When Al incorporated on the Co sublattice in cobalt disilicide (R-3m, #166) (biaxial ε∥ = -2.25% on (111), doping level 1/8) is calculated with DFT (PBEsol), the cell parameter a is 3.672 angstrom, the cell length c is 9.607 angstrom, the average distance from the dopant site to its 8 nearest neighbors is 2.456 angstrom and the change in average atomic volume is 2.281 %.
When Ga substituting for Si in GeSi2C2Sn (Cm) (1 in 10) is calculated with DFT (PBE) (remark: doubtful: it includes the strain energy of another functional's geometry), the substitution energy is 0.54 eV.
In experiments on GaAlO3 (alloy, R-3c), the band gap is 6.45 eV (film, XPS energy-loss onset). We ran PBE+D3(BJ) on GaAlO3 (R3c) and found that its computed Eg^dir is 3.986 eV.
When MoWTa (Fmm2, #42) is calculated with revPBE, the computed bandgap energy is 0.00 eV.